crystal	symmetry	case	expt.	method	remark	result
ZrTeSe	P-3m1	-	-	HSE06+D3(BJ)	-	cell volume per atom 25.8 A^3/atom
Fe5InAl4	P4/mmm	-	-	DFT (PBEsol)	-	ρ 6.705 g cm⁻³; mean distance to the closest neighbouring atom 2.499 Å; lattice parameter a 2.842 Å; unit cell dimension c 15.39 Å; mean In-site bond distance (CN = 8) 2.772 Å
Mg2Hg3Se5	I-4m2	-	-	DFT (r2SCAN)	-	ΔH_f -0.72 eV/atom
C18H12	C2/c	at 1.5 GPa	-	SCAN+rVV10	-	CBM effective mass 1.09 mₑ
BeCu2GeS4	Ama2	-	-	B3PW91	-	optical transition energy (median) 6.963 eV
ScO2	P42/mnm	-	-	DFT-LDA	-	ΔH_f -2.86 eV/atom
GaAlSb2	P63mc	-	-	DFT-LDA	-	mean density of states in a window of roughly ±0.2 eV centred on E_F 0.317 states/eV per atom
Li2SiTe3	Imm2	-	-	TM	-	CBM effective mass 0.31 mₑ
Ca8Co	Fm-3m	-	-	HISS	-	longitudinal wave velocity of the polycrystalline aggregate 4.042 km s⁻¹; polycrystalline shear wave velocity 2.188 km s⁻¹; Debye temperature derived from elastic moduli 213.2 K
VB	I41/amd	at 10 GPa	-	vdW-DF-cx	-	mean density of states in a window of roughly ±0.2 eV centred on E_F 0.315 states/eV per atom
CdAl2B6	P6/mmm	-	-	AM05	-	ΔH_f 0.20 eV/atom
BiAs7O12	P1	-	-	DD-RSH-CAM	-	calculated direct band gap 4.407 eV
TaRu2Al2Ge	I4/mmm	-	-	PET-OMat-S (machine-learned potential)	-	cell volume per atom 14.7 A^3/atom
AcMnTeO6	P-31m	-	-	DFT (r2SCAN)	not the ground state	cell volume per atom 14.4 A^3/atom
LaH2Br	R-3m	under +2.25% shear between [11-20] and [0001]	-	vdW-DF	-	CBM effective mass 3.54 mₑ
Ti3MoSi4	Pm	ε_biax = -3% in the (001) plane	-	SevenNet-l3i5 (machine-learned potential)	-	cell volume per atom 14.4 A^3/atom
Rb2CaSe2O8	R-3m	-	-	DFT (PBEsol)	-	CBM effective mass 0.50 mₑ
LaOBr	P4/nmm	constrained to the YOBr lattice	-	r2SCAN+D3(BJ)	-	CBM effective mass 0.65 mₑ
HfSi6CGe6	Cm	-	-	DFT (r2SCAN)	-	mean density of states in a window of roughly ±0.4 eV centred on E_F 0.153 states/eV per atom
CdHgSSe	P3m1	ε_biax = -1.6% in the (0001) plane	-	DFT (PBEsol)	without LO-TO splitting	highest-frequency Γ mode without LO–TO splitting 259 cm-1
Ho2CN2O2	P-3m1	-	-	DFT (PBEsol)	-	net spin moment 1.14 μ_B/atom
B2 VRu	Pm-3m	-	-	DFT (PBEsol)	-	bulk modulus B 276 GPa
CSe2	P42/mnm	at 0.5 GPa	-	HSE06+D3	-	volume strain ε_V -11.92 %
Ga2AlB2N5	R3m	at 9 GPa	-	DFT (r2SCAN)	-	CBM effective mass 0.42 mₑ
MgCd2Zn2O5	I-4m2	+0.8% biaxial strain in the (001) plane	-	SCAN+rVV10	-	cell volume per atom 13.4 A^3/atom
WSSe	Pm	uniaxially strained by +0.75% along [001]	WSSe (alloy, P63/mmc): optical gap = 1.77 eV (1 layer, micro-photoluminescence peak)	rev-vdW-DF2	-	calculated direct band gap 1.196 eV
BaSrCa4P2Sb2	I4mm	-	-	MS2	-	cell volume per atom 36.4 A^3/atom
CdMnS2	Cm	-0.5% biaxial strain in the (100) plane	-	hybrid DFT (HSE06)	-	maximum spin magnetic moment on a single atom 4.404 μB
O	P42/mnm	-	-	Hartree-Fock	-	maximum spin magnetic moment on a single atom 0.908 μB
IrRu7	Fm-3m	-	-	GFN1-xTB (tight binding)	-	cell volume per atom 14.1 A^3/atom
Pt2NiSi	Fmmm	-	-	PBEsol+DMFT	-	maximum long-time d-shell magnetic moment in the paramagnetic phase 0.085 μB; maximum equal-time d-shell moment 0.997 μB; mass enhancement m*/m 1.229
Ni5Sn	C2/m	nonmagnetic calculation	-	BEEF-vdW	doubtful: it includes the strain energy of another functional's geometry	ΔE relative to the ferromagnetic (FM) start 3.46 meV per Ni atom